| crystal | space group | method | calculated Eg [eV] | experimental value |
|---|---|---|---|---|
| Ba4Sb2Te | Pbam, orthorhombic | r2SCAN+rVV10 | 0.38 | - |
| ordered Ba0.5Sr0.25Ca0.25F2 | I4/mmm, tetragonal | SCAN | 6.86 | - |
| Ti26La4N39 | P-1, triclinic | DFT-r2SCAN | 0.00 | - |
| ordered Ti3Sn2W1.5Mo0.5O16 | P1, triclinic | DFT-HSE06 | 3.05 | - |
| HfCu6EuSb6F42 | R-3, rhombohedral | DFT-HSE06 | 0.29 | - |
| Y4MgS7 | C2/m | DFT-HSE06 | 1.78 | - |
| Ba2K2Te3 | P4/nmm, tetragonal | DFT-HSE06 | 2.46 | - |
| ZnGeTe2 | P3m1, trigonal | DD-RSH-CAM with spin-orbit coupling | 1.26 | - |
| Sn2Ac2O7 | Fd-3m, cubic | DFT-HSE06 | 3.99 | - |
| W5CrO18 | P2_1, monoclinic | DFT-HSE06 | 1.16 | - |
| chalcopyrite CdSiAs2 | I-42d | an optimally tuned hybrid with spin-orbit coupling | 1.41 | band gap = 1.55 eV |
| MgCs4O3 | P-1, triclinic | DFT-HSE06 | 2.63 | - |
| SnMg3Li2P4 | P-3m1, trigonal | DFT-HSE06 | 0.78 | - |
| AgK5O2S | P4/mmm, tetragonal | DFT-HSE06 | 2.93 | - |
| IrSiTe | Fdd2, orthorhombic | DD-r2SCANH with spin-orbit coupling | 1.07 | - |
| Al2Si2O7 | P2_1/c, monoclinic | r2SCAN0 | 8.67 | - |
| Zn2MgO3 | Immm, orthorhombic | DFT-HSE06 | 3.55 | Zn2MgO3 (alloy, P63mc): band gap = 3.99 eV (film, optical transmission) |
| Cu4Ac3Si4 | Immm, orthorhombic | DFT-r2SCAN | 0.00 | - |
| Ca3Pt2 | P4/mbm | DFT-r2SCAN | 0.00 | - |
| PdLa6I8 | R-3, rhombohedral | DFT-HSE06 | 0.00 | - |
| AcP | Fm-3m | DFT-HSE06 | 0.54 | - |
| orthorhombic GeS | Pnma | DD-r2SCANH with spin-orbit coupling | 1.74 | band gap = 1.77 eV (298 K) |
| magnesium orthosilicate | Pmma, orthorhombic | DD-r2SCANH | 7.62 | Mg2SiO4 (forsterite, Pnma): band gap = 7.8 eV |
| Ti11NiO24 | Immm, orthorhombic | r2SCANh | 1.17 | - |